Calculated properties

crystal & space group & case & method & remark & result & experiment \\
\hline
trigonal PtHf4C4Sn & P3m1 & - & PET-OMat-S (machine-learned potential) & without LO-TO splitting & top zone-centre optical mode 657 cm-1 & - \\
trigonal ordered Ga0.5In0.5Sb & P3m1 & (0001)-plane biaxial strain: +2%, cell clamped out of plane & PET-OMat-S (machine-learned potential) & - & strain energy 7.809 meV/atom; mean in-plane stress σ_∥ (positive = tensile) 1.751 GPa & - \\
hexagonal ZrMoN2 & P-6m2 & under biaxial strain of +1% in the (0001) plane & PET-OMAD-S (machine-learned potential) & - & average volume per atom 12.7 Å^3/atom & - \\
BaS2 & C2/c & - & r2SCAN meta-GGA & - & Voigt–Reuss–Hill shear modulus 14.56 GPa; Hill Young's modulus E_H 38.74 GPa; Poisson's ratio from the Hill-averaged bulk and shear moduli 0.330; polycrystalline longitudinal sound velocity 3.913 km s⁻¹; polycrystalline transverse sound velocity 1.971 km s⁻¹; θ_D^el 212.3 K & - \\
orthorhombic RuCo3PdSi10 & Imm2 & - & MACE-MPA-0 (machine-learned potential) & - & formation energy per atom -0.39 eV per atom & - \\
rhombohedral Hf5B4N & R-3m & - & MACE-MPA-0 (machine-learned potential) & - & Voigt–Reuss–Hill shear modulus 97.37 GPa; Hill Young's modulus E_H 247.4 GPa; C11 280.7 GPa; C12 105.2 GPa; C13 136.1 GPa; C33 308.3 GPa & - \\
orthorhombic Ag3Pt3Si2 & Pmmm & - & GGA-PBE & - & D(E) averaged from about 0.2 eV below to about 0.2 eV above E_F 0.518 states/eV per atom & - \\
CoPt2Ni & R-3m & - & EAM (force field) & - & C44 57.25 GPa; Poisson's ratio from the Hill-averaged bulk and shear moduli 0.371; polycrystalline longitudinal sound velocity 4.304 km s⁻¹; polycrystalline transverse sound velocity 1.948 km s⁻¹; θ_D^el 279.7 K & - \\
wurtzite AlAs & P63mc & +4.5% shear strain between [0001] and [11-20] & PET-OMat-S (machine-learned potential) & - & strain energy 5.201 meV/atom; τ_shear 1.572 GPa & - \\
orthorhombic SrZrO3 & Amm2 & - & DFT-LDA & - & formation energy per atom -3.63 eV per atom & SrZrO3 (orthorhombic perovskite, Pnma): formation enthalpy = -1768 kJ/mol (powder, 298.15 K, emf third-law analysis combined with binary oxide data) \\
high quartz (SiO2) & - & -0.75% [0001] uniaxial strain & GGA-PBE & - & average volume per atom 14.0 Å^3/atom & unstrained SiO2 (P6222): volume = 13.23 Å³/atom (diffraction) \\
trigonal Rb2PdC2 & P-3m1 & under biaxial strain of -0.75% in the (0001) plane & r2SCAN meta-GGA & - & theoretical energy gap 1.71 eV & Rb2PdC2 (P-3m1): optical gap = 2.77 eV (at the absorption edge's inflection point, at an unstated temperature, by diffuse reflectance, on a powder) \\